[GGA-PBE] PbFCl-type ZrOS, (001)-plane biaxial strain: -0.75%: out-of-plane strain normal to (001) = 0.583 %
[GGA-PBEsol] rhombohedral ordered Zr0.25Hf0.75N (space group No. 166) (remark: doubtful: it includes the strain energy of another functional's geometry): formation energy = -1.96 eV per atom
[GGA-PBE] orthorhombic ordered WGe0.6Si1.4 (space group No. 42), +2.25% biaxial strain in (001), no Poisson relaxation: mean NN distance = 2.629 angstrom, shortest bond length from Ge to its first coordination sphere = 2.608 angstrom, maximum first-shell Ge–neighbour separation r_max = 2.772 angstrom
[r²SCAN] orthorhombic Sb (space group No. 65): mass per unit volume = 6.870 g/cm^3, mean NN distance = 3.086 angstrom, a-axis length = 4.355 angstrom, b-axis lattice constant = 4.380 angstrom, c lattice constant = 3.086 angstrom, closest interatomic contact involving antimony = 3.086 angstrom; vs experiment: Sb (trigonal, R-3m): density 6.691 g/cm³ (single crystal, 298 K)
[GGA-PBEsol] GaAlN2 (space group P3m1), +3% uniaxial strain along [0001]: total (electronic + ionic) dielectric constant = 9.7
[PBE+D4] MgAl3 (space group Cmmm), +1.5% biaxial strain in the (001) plane (remark: doubtful): strain energy per atom = 3.131 meV per atom
[GGA-PBEsol] rhombohedral Ru3Co2Ga5 (space group No. 166), (0001)-plane biaxial strain: +1.5% (remark: doubtful): N(E) within ~0.2 eV of EF = 0.617 states/eV per atom
[SCAN] FeSe, sheet (remark: doubtful): N(E) within ~0.2 eV of EF = 0.664 states/eV per atom
[DFT-LDA] monoclinic ordered Zr0.5Ti0.5Se2 (space group No. 10), (100)-plane biaxial strain: +3%: mean atomic volume = 22.8 Å3/atom; vs experiment: unstrained Zr0.5Ti0.5Se2 (P2/m): volume 23.13 Å³/atom (diffraction)
[PBE+D3(BJ)] cubic TaSe2 (space group No. 205): N(E) within ~0.4 eV of EF = 0.979 states/eV per atom, VRH shear modulus G = 34.52 GPa, aggregate Young's modulus Y (VRH) = 94.07 GPa, energy relative to the 2H phase = 458.8 meV per atom, Poisson's ratio νH in the Hill approximation = 0.362, vL (polycrystal) = 4.243 km/s
[r2SCAN+rVV10] trigonal TiS2 (space group No. 164), +3% biaxial strain in (0001), no Poisson relaxation: lowest optical phonon frequency at Γ (imaginary shown as negative) = 127.7 cm⁻¹
[SevenNet-0 (machine-learned potential)] rhombohedral MgCdZn2O4 (space group No. 160): mean atomic volume = 13.5 Å3/atom
[PBE0@PBE] ordered W0.5Mo0.5Te2, 2D form: ionization energy = 5.28 eV
[GGA-PBE] orthorhombic ordered SnS0.5Se0.5 (space group No. 59) (remark: without LO-TO splitting): highest-frequency Γ mode without LO–TO splitting = 174 cm⁻¹
[PBE+D3(BJ)] trigonal Hf2Pt2SSe7 (space group No. 156), +1.5% biaxial strain in (0001), no Poisson relaxation: N(E) within ~0.4 eV of EF = 0.150 states/eV per atom, strain energy per atom = 5.052 meV per atom, mean in-plane stress σ∥ (positive = tensile) = 2.462 GPa
[GGA-PBEsol] tetragonal Bi2OTeCl2 (space group No. 115): lowest optical phonon frequency at Γ (imaginary shown as negative) = -103.8 cm⁻¹